Computed values

We ran PBEsol on L12 Fe3Ni (Pm-3m) (+1% uniaxial strain along [001]) and found that its mean density of states in a window of roughly ±0.2 eV centred on EF is 1.415 states/eV per atom, its mean Fermi velocity ⟨vF⟩ is 2.589 10⁵ m/s, its near-EF spin polarization is 14.78 %, its highest spin magnetic moment among all atomic sites is 1.842 μ_B, its energy relative to the unstrained structure is 0.386 meV atom⁻¹ and its axial stress under uniaxial loading (tensile positive) is 1.330 GPa.
We ran PET-OMat-S (machine-learned potential) on ordered LaAl0.5In0.5Ge0.5Si0.5 (Imm2) and found that its mean atomic volume is 24.7 Å^3/atom.
Measurements on AlY2Si2 (Immm) find a = 4.05, b = 5.748, c = 8.663 Å (diffraction, on the paper's own axes). We ran r2SCAN on AlY2Si2 (Immm) ((001) in-plane biaxial strain of +0.75%) and found that its cell parameter a is 4.106 Å, its unit-cell edge length b is 5.750 Å, its unit-cell parameter c is 8.711 Å, its calculated density is 4.214 g/cm³, its average distance from each atom to its closest neighbor is 2.698 Å and its minimum first-shell coordination distance d_min of Si is 2.414 Å.
We ran LDA on C15 Bi2Cs and found that its formation energy from the elements is -0.45 eV atom⁻¹.
As measured, SrGeO3 (cubic perovskite, Pm-3m) has a smallest direct gap of 3.5 eV. We ran r²SCAN+rVV10 on strontium metagermanate (SrGeO3) (R32) and found that its theoretical minimum direct band gap is 2.309 eV.
When NiSc3BC3 (Cm) is calculated with r2SCAN, the mean density of states in a window of roughly ±0.2 eV centred on EF is 0.356 states/eV per atom.
When Ni2KSe2 (I4/mmm) is measured, the volume is 20.49 Å³/atom (diffraction). When Ni2KSe2 (I4/mmm) is calculated with PBEsol, the mean atomic volume is 19.2 Å^3/atom.
When GeSiCSn (R3m) is calculated with LDA, the mean atomic volume is 17.7 Å^3/atom.
When Nb2W2S7Se (P3m1) (-3% uniaxial strain along [1-100]) is calculated with MS2, the mean density of states in a window of roughly ±0.4 eV centred on EF is 0.356 states/eV per atom.
When Lu2C2O7 (C2/m) is calculated with optB88-vdW, the electron effective mass m* is 0.97 m0.
Experimentally, CuInO2 (3-layer polytype, R-3m) has a highest zone-centre phonon of 678 cm⁻¹ (powder, Raman). We ran MACE-MPA-0 (machine-learned potential) on 2H-CuInO2 (P63/mmc) (remark: without LO-TO splitting) and found that its highest Γ-point phonon frequency is 638 cm^-1.
We ran AM05 on TaMo3 (P2/m) and found that its mean density of states in a window of roughly ±0.2 eV centred on EF is 0.435 states/eV per atom and its mean Fermi velocity ⟨vF⟩ is 7.300 10⁵ m/s.
When AuLiNa6S4 (C2/m) is calculated with PET-MAD-S 1.6 (machine-learned potential) (remark: without LO-TO splitting), the highest Γ-point phonon frequency is 487 cm^-1.
When arsenic sulfoiodide (AsSI) (Pnma) ((001) in-plane biaxial strain of -2%) is calculated with PET-OMat-S+D3(BJ) (machine-learned potential), the energy relative to the unstrained structure is 4.073 meV atom⁻¹ and the average in-plane stress (σxx + σyy)/2 (tensile > 0) is -1.180 GPa.
We ran PBEsol on Zr3O (P6_322) ((10-10) in-plane biaxial strain of +1.5%) (remark: doubtful: the average over energy may be far from the value at the Fermi level itself, and can even change the other way) and found that its mean density of states in a window of roughly ±0.2 eV centred on EF is 0.738 states/eV per atom.
We ran PBE on NbBiK2O6 (Fm-3m) and found that its formation energy from the elements is -1.82 eV atom⁻¹.
When Ti3Ta2Co4Cu (P4mm) (on the lattice of Ti3Ta2Ru4Cu) is calculated with PBEsol, the total magnetic moment per atom is 0.43 Bohr magnetons per atom.
In experiments on unstrained Mg2As2O7 (C2/m), the highest zone-centre phonon is 1006 cm⁻¹ (powder, highest infrared absorption maximum). When thortveitite-type magnesium diarsenate (C2/m) (ε = +1.6% along [100], all other strain components zero) is calculated with PBEsol (remark: without LO-TO splitting), the highest Γ-point phonon frequency is 957 cm^-1.
We ran PBEsol on WNb (Pm-3m) and found that its theoretical energy gap is 0.00 eV.
When B3N2As (C2/m) is calculated with rev-vdW-DF2, the calculated density is 3.789 g/cm³, the average distance from each atom to its closest neighbor is 1.580 Å, the cell parameter a is 12.50 Å, the unit-cell edge length b is 2.575 Å, the unit-cell parameter c is 8.518 Å and the β angle of the conventional unit cell is 120.0 degrees.
We ran vdW-DF-C09 on SnCuLu (P6_3mc) ((10-10) in-plane biaxial strain of +0.8%) and found that its mean density of states in a window of roughly ±0.2 eV centred on EF is 0.154 states/eV per atom, its energy relative to the unstrained structure is 1.298 meV atom⁻¹ and its average in-plane stress (σxx + σyy)/2 (tensile > 0) is 1.288 GPa.
When PbCdTi2 (Pmmm) ((001) in-plane biaxial strain of +1.5%) is calculated with PBE, the cell parameter a is 3.131 Å, the unit-cell edge length b is 4.300 Å, the unit-cell parameter c is 6.027 Å, the calculated density is 8.502 g/cm³, the average distance from each atom to its closest neighbor is 2.956 Å and the minimum first-shell coordination distance d_min of Pb is 3.013 Å.
We ran PBEsol on Hf2VRh (I41/amd) and found that its formation energy from the elements is -0.41 eV atom⁻¹.
When HfMn2BaO6 (R3) is calculated with PBE, the calculated density is 6.757 g/cm³, the average distance from each atom to its closest neighbor is 2.045 Å, the cell parameter a is 5.408 Å, the unit-cell parameter c is 15.18 Å and the mean first-shell distance at the Mn site is 2.122 Å.
When Co2W (Fd-3m) is calculated with PBEsol, the theoretical energy gap is 0.00 eV.
When TiSiC2 (P3m1) is calculated with MACE-MPA-0 (machine-learned potential), the mean atomic volume is 11.8 Å^3/atom.
When ordered ScGa0.5Al0.5O3 (R3) is calculated with PBEsol, the C33 is 252.5 GPa and the C44 is 84.73 GPa.
We ran PBE on ordered PbGeSe0.5Te1.5 (Pmmm) and found that its mean atomic volume is 30.5 Å^3/atom.
We ran PBE on SiCO4 (C2221) (at 15 GPa) and found that its electron effective mass m* is 1.26 m0.
When GaN (P63/mmc) is calculated with PET-OMat-S (machine-learned potential), the ΔE relative to the WZ phase is 605.5 meV atom⁻¹.
When Pb3SnO4 (I4mm) (+2.4% equibiaxial strain in (001), other strain components zero) is calculated with rev-vdW-DF2, the average distance from each atom to its closest neighbor is 2.291 Å, the minimum first-shell coordination distance d_min of O is 2.240 Å and the distance from O to its farthest first-shell neighbor is 2.383 Å.
Experiment gives Zn2V2O7 (C2/m) at ambient pressure a volume of 12.71 Å³/atom (diffraction). When beta-zinc pyrovanadate (C2/m) (at 6 GPa) is calculated with PBE, the mean atomic volume is 12.0 Å^3/atom.